{"formula": "Nb6CN5", "sg": "C2/m", "xc": "PBEsol", "formation energy [eV/atom]": -1.1}
{"formula": "cadmium zinc oxide CdZn4O5", "sg": "R3m, rhombohedral", "xc": "SevenNet-0 (machine-learned potential)", "remark": "without LO-TO splitting", "highest zone-center phonon [cm-1]": 547}
{"formula": "scandium lutetium oxide ScLuO3", "sg": "R-3c, rhombohedral", "xc": "MACE-MPA-0 (machine-learned potential)", "lowest optical phonon at the zone centre (negative if imaginary) [cm⁻¹]": -238.2}
{"formula": "LiNO3", "sg": "R-3c", "xc": "LDA", "volume [Å³/atom]": 9}
{"formula": "indium aluminum oxide InAlO3", "sg": "R3, rhombohedral", "xc": "SevenNet-l3i5 (machine-learned potential)", "lowest optical phonon at the zone centre (negative if imaginary) [cm⁻¹]": 132.2}
{"formula": "tungsten molybdenum rhenium sulfide W2MoReS8", "sg": "Pmm2, orthorhombic", "case": "+1.5% uniaxial strain along [100]", "xc": "r2SCAN", "density of states within about 0.4 eV of the Fermi level [states/eV per atom]": 0.229}
{"formula": "Sn2GeSi5", "sg": "Pm, monoclinic", "case": "+1.5% biaxial strain in the (100) plane", "xc": "r2SCAN", "lattice constant a [Å]": 7.006, "lattice constant b [Å]": 4.123, "lattice constant c [Å]": 7.171, "density [g/cm³]": 3.842, "mean distance to the nearest neighbour [Å]": 2.446, "shortest distance from Si to its first shell of neighbours [Å]": 2.378}
{"formula": "Sb2Se2Te", "sg": "R-3m, rhombohedral", "case": "+1% biaxial strain in the (0001) plane", "xc": "PBE+D3", "lowest optical phonon at the zone centre (negative if imaginary) [cm⁻¹]": 55.97}
{"formula": "ZrMoO5", "sg": "I4mm", "case": "at 8 GPa", "xc": "r2SCAN", "computed band gap [eV]": 1.4}
{"formula": "In3PAs2", "sg": "P3m1, trigonal", "xc": "PET-OMat-S (machine-learned potential)", "remark": "without LO-TO splitting", "highest zone-center phonon [cm-1]": 291}
{"formula": "Ba2SnTiO6", "sg": "P4/mmm", "xc": "PBEsol0", "computed band gap [eV]": 4.0}
{"formula": "NbSi4C3Ge2", "sg": "P3m1, trigonal", "xc": "LDA", "remark": "doubtful: it includes the strain energy of another functional's geometry", "formation energy [eV/atom]": 0.1}
{"formula": "orthorhombic ZnSiN2", "sg": "Pna21", "case": "-0.75% uniaxial strain along [100]", "xc": "PBEsol", "remark": "without LO-TO splitting", "highest zone-center phonon [cm-1]": 926}
{"formula": "scandium indium gallium oxide ScInGa2O6", "sg": "R3, rhombohedral", "case": "+1.5% biaxial strain in the (0001) plane, other dimensions held", "xc": "HSEsol", "computed band gap [eV]": 4.2}
{"formula": "SrSn2As2", "sg": "R-3m", "case": "-1.6% biaxial strain in the (0001) plane", "observed": "unstrained SrSn2As2 (R-3m): volume 27.27 Å³/atom (diffraction)", "xc": "MACE-MPA-0 (machine-learned potential)", "volume [Å³/atom]": 28}
{"formula": "wurtzite MgTe", "sg": "P63mc, hexagonal", "case": "at 3 GPa", "observed": "MgTe (P63mc) at ambient pressure: volume 33.00 Å³/atom (diffraction)", "xc": "MACE-MPA-0 (machine-learned potential)", "volume [Å³/atom]": 32}
{"formula": "hafnium vanadium carbide HfV4C3", "sg": "P63/mmc, hexagonal", "case": "at 5 GPa", "xc": "LDA", "density of states within about 0.4 eV of the Fermi level [states/eV per atom]": 0.692}
{"formula": "scandium niobium carbide ScNbC2", "sg": "R-3m, rhombohedral", "case": "-2% biaxial strain in the (11-20) plane", "xc": "PBEsol", "volume [Å³/atom]": 11}
{"formula": "Hf3ZrS8", "sg": "Amm2", "xc": "SCAN", "computed band gap [eV]": 1.0}
{"formula": "perovskite ZnKF3", "case": "-2.25% uniaxial strain along [001]", "xc": "PBEsol", "electron effective mass [m_e]": 0.44}
{"formula": "B31 NiSi", "case": "+1.2% uniaxial strain along [001]", "observed": "unstrained NiSi (Pnma): volume 12.09 Å³/atom (diffraction)", "xc": "CHGNet 0.3.0 (machine-learned potential)", "remark": "doubtful: it relaxed to a cell whose proportions differ from the given one's by over 8%", "volume [Å³/atom]": 12}
{"formula": "MgGeNP", "sg": "P3m1, trigonal", "xc": "PBEsol", "lowest optical phonon at the zone centre (negative if imaginary) [cm⁻¹]": 136.2, "mean electronic relative permittivity": 8.049, "long-wavelength refractive index (mean over directions)": 2.837}
{"formula": "cobalt nickel silicide Co2NiSi6", "sg": "I4/mmm, tetragonal", "case": "+2% uniaxial strain along [110], other dimensions held", "xc": "PBE", "density of states within about 0.2 eV of the Fermi level [states/eV per atom]": 0.263, "energy relative to the unstrained cell [meV/atom]": 3.721, "uniaxial stress, positive in tension [GPa]": 4.326}
{"formula": "Hf4Al3C6", "sg": "P63/mmc", "xc": "revTPSS", "density of states within about 0.4 eV of the Fermi level [states/eV per atom]": 0.082}